| crystal | space group | system | functional | remark | result | expt. |
|---|---|---|---|---|---|---|
| AgAuF4 | Fmmm | Pb substituting for Ag, 1 in 4 | PBEsol | doubtful: the moment doesn't fit the electron count, so bands are partly filled on this k-mesh | net spin magnetic moment per cell 0.534 Bohr magnetons; maximum atom-resolved spin moment 0.067 Bohr magnetons | - |
| LiNbO3-type LiTaO3 | - | - | PBE | doubtful: it includes the strain energy of another functional's geometry | formation energy from the elements -2.80 eV per atom | formation enthalpy = -1416 kJ/mol (rhombohedral, powder, 298 K, oxide melt solution calorimetry with thermochemical cycle) |
| Ir2B3 | C2/m | (100) surface, 10.5 Å film | r2SCAN | - | calculated energy band gap 0.00 eV | - |
| Ni3Au2Cd3 | Pmmm | neutral gold vacancy (next to 4 Cd and 8 Ni), 32-atom cell | LDA | - | DOS within ~0.4 eV of EF 0.661 states/eV per atom | - |
| NbAs2 | C2/m | (010) surface plane, 5.1 Å film | PBE | - | mean nearest-neighbour distance 2.602 Å; height difference between the highest and lowest nuclei in the film 3.601 Å; smallest interatomic separation 2.533 Å | - |
| Sc2AlInN4 | Cm | (010) surface plane, 7.8 Å film | PBEsol | - | electron affinity χ 3.55 eV | - |
| Mg2HgZnTe4 | R3m | (11-20) surface plane, 11.4 Å film | RPBE | - | ionization potential 5.26 eV | - |
| LaYNb2O8 | C2 | substitutional hydrogen impurity at the oxygen site (site 1 of 4), 12.5% H | revPBE | doubtful: the run may have ended in a false, metastable or unconverged electronic or spin state | calculated largest eigenvalue gap in the neighborhood of the Fermi level 3.252 eV; calculated HOMO-LUMO energy gap ΔEHL 0.000 eV | - |
| CoPt2Ni | Pmmm | - | PBEsol | - | atomic volume 12.9 Å3/atom | - |
| InN | F-43m | (110) surface, 7.1 Å film | optB88-vdW | - | calculated energy band gap 0.68 eV | bulk InN (zincblende, F-43m): band gap = 0.61 eV (direct) |
| W2Mo5 | C2/m | - | SevenNet-l3i5 (machine-learned potential) | - | K0 282 GPa | - |
| HfTi3N4 | R-3m | substitutional tin impurity at the titanium site (site 2 of 2), 1 in 12 | PBE | - | energy of substitution 6.87 eV | - |
| W2MoGe2Si4 | Fmm2 | neutral germanium vacancy, 27-atom cell, from the pure elements | PBEsol | - | formation energy E_f 1.93 eV | - |
| PtPdTe4 | P21/c | (010) surface, 9.9 Å film | PBEsol | - | mean nearest-neighbour distance 2.682 Å; height difference between the highest and lowest nuclei in the film 8.390 Å; smallest interatomic separation 2.657 Å | - |
| TiNbSi4 | Amm2 | (010) surface plane, 5.3 Å film | PBE | - | DOS within ~0.2 eV of EF 0.672 states/eV per atom | - |
| Ba7SrZn4S12 | Pm | - | LDA | doubtful: it includes the strain energy of another functional's geometry | formation energy referenced to the Pnma phases of Sr2ZnS3 and Ba2ZnS3 -0.410 meV per atom | - |
| hexagonal GaTe | P63/mmc | sheet, 2 layers | PBE | - | ionization potential 4.72 eV | GaTe (C2/m): ionisation energy = 4.95 eV |
| Pb2Ge5Si5 | P3m1 | - | PBEsol | - | DOS within ~0.4 eV of EF 0.123 states/eV per atom | - |
| C15 TaCo2 | Fd-3m | substitutional zinc impurity at the cobalt site, 1 in 16 | PBE | - | energy of substitution 0.37 eV | - |
| BaSrZrTiO6 | F-43m | - | PBEsol | - | calculated energy band gap 2.36 eV | - |
| TiMoN2 | P63/mmc | W substituting for Mo, 1 in 8 | optB88-vdW | doubtful: it includes the strain energy of another functional's geometry | energy of substitution 0.27 eV | - |
| CrNbS4 | P-6m2 | substitutional cobalt impurity at the chromium site, 1 in 4 | LDA | doubtful | energy of substitution 1.87 eV | - |
| zinc-blende GaSb | F-43m | (110) surface, 4.4 Å film | r2SCAN | - | ionization potential 5.02 eV | ionisation energy = 4.76 eV (single crystal, (110) face, photoelectric threshold) |
| AlB2-type YSi2 | - | substitutional germanium impurity at the silicon site, 25% Ge | PBEsol | - | DOS within ~0.4 eV of EF 0.504 states/eV per atom | - |
| In2SeS | R3m | - | PBE0@PBE | - | calculated minimum direct band gap 1.761 eV | - |
| HfZrSi2O8 | C222 | - | PBE | - | K0 190 GPa | - |
| TiRuO4 | P-42_1m | neutral ruthenium vacancy, 24-atom cell | PBEsol | doubtful: the average over energy may be far from the value at the Fermi level itself, and can even change the other way | DOS within ~0.4 eV of EF 0.509 states/eV per atom | - |
| Co2NiPtSi8 | I4/mmm | - | PBEsol | - | formation energy referenced to the P4/mmm phases of CoNiSi4 and CoPtSi4 10.78 meV per atom | - |
| BaCd11 | I4_1/amd | substitutional mercury impurity at the cadmium site (site 2 of 3), 1 in 22 | SevenNet-0 (machine-learned potential) | - | energy of substitution 0.01 eV | - |
| MgIn5 | P-62m | - | PBE | - | lattice parameter a 5.828 Å; c-axis lattice parameter 5.401 Å; density 6.254 g/cc; mean nearest-neighbour distance 3.319 Å; smallest interatomic separation 3.311 Å | - |
| Ag2AlGaTe4 | I-4 | - | PW91 | - | CBM effective mass 0.07 m0 | - |
| Co2GeSi | P21 | (001) surface, 9.0 Å film | PBEsol | - | mean nearest-neighbour distance 2.278 Å; height difference between the highest and lowest nuclei in the film 8.313 Å; smallest interatomic separation 2.206 Å | - |